Computed values

Ra₂GdWO₆ in P-6m2; r²SCAN+U (remark: the magnetic order is undecided); largest site-resolved magnetic moment: 6.83 μB; saturation magnetic polarisation Js: 0.19 T; min(E_non-FM) − EFM: -2 meV per magnetic atom
SrFeSiO₄ in I-4; r²SCAN+rVV10; largest site-resolved magnetic moment: 3.23 μB; saturation magnetic polarisation Js: 0.00 T; min(E_non-FM) − EFM: -3.1 meV per magnetic atom
Cs₃FeO₄ in Pnma; r²SCAN+U; largest site-resolved magnetic moment: 2.31 μB; saturation magnetic polarisation Js: 0.00 T; min(E_non-FM) − EFM: -1 meV per magnetic atom
Fr₂Rb₂V₃F₁₀ in I4/mmm; r²SCAN+U; largest site-resolved magnetic moment: 2.32 μB; saturation magnetic polarisation Js: 0.00 T; min(E_non-FM) − EFM: -22 meV per magnetic atom
La₈CoO in P-3m1; r²SCAN; largest site-resolved magnetic moment: 1.57 μB; saturation magnetic polarisation Js: 0.05 T; magnitude of the spin polarisation of the Fermi-level density of states: 15 %
Co₄Mn₅S₈Cl₂ in P-4m2; r²SCAN+rVV10; largest site-resolved magnetic moment: 4.13 μB; saturation magnetic polarisation Js: 0.00 T; min(E_non-FM) − EFM: -208.7 meV per magnetic atom
AgBa₂O₃ in Immm; HSE06; largest site-resolved magnetic moment: 0.26 μB; saturation magnetic polarisation Js: 0.00 T
NaGdCuI₅ in C2; r²SCAN; largest site-resolved magnetic moment: 7.00 μB; saturation magnetic polarisation Js: 0.27 T; min(E_non-FM) − EFM: 0.0 meV per magnetic atom
MnFePd₂ in I4/mmm; r²SCAN; largest site-resolved magnetic moment: 4.09 μB; saturation magnetic polarisation Js: 0.00 T; magnitude of the spin polarisation of the Fermi-level density of states: 0.0 %; min(E_non-FM) − EFM: -72 meV per magnetic atom
wolframite NiWO₄; r²SCAN+rVV10; largest site-resolved magnetic moment: 1.63 μB; vs experiment: ordered moment = 2.25 μB (single crystal, for Ni, single-crystal neutron diffraction)
LiV₄OF₇ in P4mm; r²SCAN+U; largest site-resolved magnetic moment: 2.17 μB; saturation magnetic polarisation Js: 0.00 T; min(E_non-FM) − EFM: -152 meV per magnetic atom
CoMnO₂(OH)₂ in Fdd2; r²SCAN+U; largest site-resolved magnetic moment: 2.65 μB; saturation magnetic polarisation Js: 0.00 T; min(E_non-FM) − EFM: -2 meV per magnetic atom
Lu₂Mn₃Rh in Cmcm; r²SCAN; largest site-resolved magnetic moment: 3.61 μB; saturation magnetic polarisation Js: 0.00 T; magnitude of the spin polarisation of the Fermi-level density of states: 0.0 %; min(E_non-FM) − EFM: -187.7 meV per magnetic atom
Cs2MnO2 in I4/mmm; r²SCAN+rVV10; largest site-resolved magnetic moment: 3.34 μB; saturation magnetic polarisation Js: 0.00 T; min(E_non-FM) − EFM: -71.6 meV per magnetic atom
ThCo2Ge2 in I4/mmm; r²SCAN; largest site-resolved magnetic moment: 0.99 μB; saturation magnetic polarisation Js: 0.25 T; magnitude of the spin polarisation of the Fermi-level density of states: 7 %; min(E_non-FM) − EFM: 7.9 meV per magnetic atom
GdFeO3-type TbVO₃; HSE06 (remark: 4f moments left out); largest site-resolved magnetic moment: 1.50 μB; saturation magnetic polarisation Js: 0.00 T; min(E_non-FM) − EFM: -2 meV per magnetic atom; vs experiment: ordered moment = 7.6 μB (for Tb, 1.5 K)
Cs2HgAuF6 in I4/mmm; r²SCAN; largest site-resolved magnetic moment: 0.54 μB; saturation magnetic polarisation Js: 0.00 T; min(E_non-FM) − EFM: -5 meV per magnetic atom
Hg2FeWO6 in P-1; r²SCAN+U; largest site-resolved magnetic moment: 3.95 μB; saturation magnetic polarisation Js: 0.00 T; min(E_non-FM) − EFM: -21 meV per magnetic atom
Gd2NiSi2 in C2/m; PBE; largest site-resolved magnetic moment: 7.13 μB; saturation magnetic polarisation Js: 1.76 T; magnitude of the spin polarisation of the Fermi-level density of states: 21 %; min(E_non-FM) − EFM: 1 meV per magnetic atom
Li₂Co₂(SO₄)₃ in Fmm2; r²SCAN+U; largest site-resolved magnetic moment: 2.62 μB; saturation magnetic polarisation Js: 0.00 T; min(E_non-FM) − EFM: -4 meV per magnetic atom
Li₂MnTeO₆ in P-31c; PBE; largest site-resolved magnetic moment: 2.36 μB; saturation magnetic polarisation Js: 0.00 T; min(E_non-FM) − EFM: -12 meV per magnetic atom
Ba₂FeO₃ in Pnma; r²SCAN+U; largest site-resolved magnetic moment: 3.21 μB; saturation magnetic polarisation Js: 0.00 T; min(E_non-FM) − EFM: -20 meV per magnetic atom
BiMnSe₂Br in Pnma; r²SCAN+rVV10; largest site-resolved magnetic moment: 4.38 μB; saturation magnetic polarisation Js: 0.00 T; min(E_non-FM) − EFM: -26 meV per magnetic atom
RbMoO3 in Pm-3m; r²SCAN; largest site-resolved magnetic moment: 0.07 μB; saturation magnetic polarisation Js: 0.02 T; magnitude of the spin polarisation of the Fermi-level density of states: 4 %
rutile FeF₂ in P4₂/mnm; r²SCAN+U+rVV10; largest site-resolved magnetic moment: 3.44 μB; saturation magnetic polarisation Js: 0.00 T; min(E_non-FM) − EFM: -20 meV per magnetic atom; vs experiment: ordered moment = 4 μB (for Fe, 23 K); FeF2 (amorphous): saturation moment per atom = 1.3 μB (film, approximate; saturated at high field, below 21 K, magnetization)
Mn₂CrF₆ in P2₁; r²SCAN+rVV10; largest site-resolved magnetic moment: 4.19 μB; saturation magnetic polarisation Js: 0.00 T; min(E_non-FM) − EFM: -21 meV per magnetic atom
Ca₃Mn₃SnGe₂ in P4/nmm; PBE; largest site-resolved magnetic moment: 3.55 μB; saturation magnetic polarisation Js: 0.00 T; magnitude of the spin polarisation of the Fermi-level density of states: 0.0 %; min(E_non-FM) − EFM: -252 meV per magnetic atom
Cs₂CeCuF₆ in Fm-3m; r²SCAN+U (remark: the magnetic order is undecided); largest site-resolved magnetic moment: 0.94 μB; saturation magnetic polarisation Js: 0.06 T; min(E_non-FM) − EFM: 0.0 meV per magnetic atom
Ca₃Cr₂O₆ in C2/m; r²SCAN+U (remark: the magnetic order is undecided); largest site-resolved magnetic moment: 2.46 μB; saturation magnetic polarisation Js: 0.00 T; min(E_non-FM) − EFM: 0.0 meV per magnetic atom
Bi2MnO6 in P42/mnm; r²SCAN+U; largest site-resolved magnetic moment: 3.66 μB; saturation magnetic polarisation Js: 0.00 T; magnitude of the spin polarisation of the Fermi-level density of states: 0.0 %; min(E_non-FM) − EFM: -73.3 meV per magnetic atom
CuFeF4 in C2/m; r²SCAN+U; largest site-resolved magnetic moment: 3.49 μB; saturation magnetic polarisation Js: 0.00 T; min(E_non-FM) − EFM: -17.7 meV per magnetic atom
Cr2V2N5 in I4/mmm; r²SCAN; largest site-resolved magnetic moment: 2.15 μB; saturation magnetic polarisation Js: 0.12 T; magnitude of the spin polarisation of the Fermi-level density of states: 34 %; min(E_non-FM) − EFM: -68 meV per magnetic atom